DFT results

crystal & symmetry & theory & remark & formation energy [eV/atom] & experimental value \\
\hline
trigonal BaNa$_{2}$S$_{2}$ & #164 & PBEsol & - & -1.50 & - \\
Ta2W2Se7Te & P1 & rev-vdW-DF2 & doubtful: it includes the strain energy of another functional's geometry & -0.60 & - \\
trigonal ZrVCSn & #156 & LDA & - & 0.89 & - \\
trigonal Bi$_{2}$SbSe$_{3}$ & #156 & TPSS & doubtful: it includes the strain energy of another functional's geometry & -0.31 & - \\
tetragonal aluminum orthotantalate & #115 & r2SCAN & - & -3.01 & - \\
TaSiC2 & P3m1 & PBEsol & - & 0.06 & - \\
trigonal MgCd$_{5}$S$_{3}$Se$_{3}$ & #156 & revPBE & doubtful: it includes the strain energy of another functional's geometry & -0.76 & - \\
tetragonal Pt$_{3}$Ni$_{3}$P$_{2}$ & #115 & PBEsol & - & -0.13 & - \\
spinel Y$_{2}$CdSe$_{4}$ & - & PBEsol & - & -1.50 & - \\
trigonal In$_{4}$Se$_{3}$S & #156 & PBE+D3 & - & -0.55 & - \\
trigonal Si$_{3}$C$_{2}$Ge & #156 & MS2 & doubtful: it includes the strain energy of another functional's geometry & 0.21 & - \\
rhombohedral InGa$_{3}$P$_{4}$ & #160 & MACE-MPA-0 (machine-learned potential) & - & -0.35 & - \\
trigonal MgCdO$_{2}$ & #156 & r2SCAN+D4 & - & -2.05 & - \\
orthorhombic TiNbO$_{4}$ & #31 & PBE & - & -2.78 & - \\
Re4S3Se5 & P3m1 & rev-vdW-DF2 & - & -0.21 & - \\
hexagonal Na$_{3}$Cl$_{2}$Br & #187 & r2SCAN & - & -1.98 & - \\
ZnSnO3 & Cm & PBEsol & doubtful: it includes the strain energy of another functional's geometry & -1.29 & - \\
PbB2SiO6 & R-3 & PBEsol & - & -2.32 & - \\
tetragonal NiCuAl$_{4}$ & #123 & PBE & doubtful: it includes the strain energy of another functional's geometry & -0.22 & - \\
rhombohedral MgIn$_{2}$N$_{2}$ & #166 & PBE+D3 & - & -0.23 & - \\
orthorhombic manganese monotelluride & #63 & rSCAN & doubtful: it includes the strain energy of another functional's geometry & -0.43 & MnTe (P63/mmc): formation enthalpy = -111.3 kJ/mol, or -0.5768 eV/atom (powder, 298 K, calorimetry) \\
orthorhombic SnGe$_{3}$O$_{8}$ & #47 & PBEsol & doubtful: it includes the strain energy of another functional's geometry & -1.70 & - \\
hexagonal InBSi & #194 & r2SCAN & - & 0.34 & - \\
Mn2Rh2SbAs3 & Pm & vdW-DF2 & doubtful: it includes the strain energy of another functional's geometry & 0.10 & - \\